Computed values

Crystal, Symmetry, System, Theory, Result
Na2TeBr6, R-3, -, rev-vdW-DF2, crystallographic density D_x 3.88 g cm⁻³; formation energy ΔE_cp relative to the most competing phases -10 meV atom⁻¹
NaInP2O7, "P2_1/c, No. 14", -, r²SCAN, calculated energy gap 4.8 eV
"SiC: 4H-SiC with 2 O and 1 H added, structure 5e0fb2", -, -, r²SCAN, energy relative to the starting structure -2.08 eV
BaSrZnCl6, "P2_1, No. 4", -, "a hybrid's calculation of manganese's light (HSE06 ΔSCF on r2SCAN+U's structure, scaled to measurement)", emission energy E_em of Mn²⁺ 1.80 eV
Cs2CuI3, "Cmcm, No. 63", -, HSE06, calculated energy gap 3.8 eV
silicon containing 10^20.4 gallium atoms per cm³ and grown at 1200 °C, -, -, VASP (PBEsol with hybrid band edges), log₁₀(p/cm⁻³) 20.40; log10 dopant solubility [cm^-3] 20.04; supersaturation Δμ 0.219 eV
Y2Ti5AlSi2 (001), "I4/mmm, No. 139", -, r²SCAN, surface energy 0.8 J/m2
Hf5Pt4Sb, "Pmmn, No. 59", no spin, r2SCAN+rVV10, calculated energy gap 0.0 eV
PbVO3Cl (100), "Pnma, No. 62", -, r2SCAN+rVV10, semi-local DFT ionization potential (IP) 6.52 eV; electron affinity at the semilocal level 4.23 eV
Bi(IO3)2Cl, "C2, No. 5", -, vdW-DF3-opt2, calculated energy gap 2.7 eV
lutetium tantalate, "I4_1/a, No. 88", -, r²SCAN, formation enthalpy -3.5 eV atom⁻¹
CsCu4S3, P4/mmm, -, GGA-PBE, total magnetic moment per atom 0.0 μ_B/atom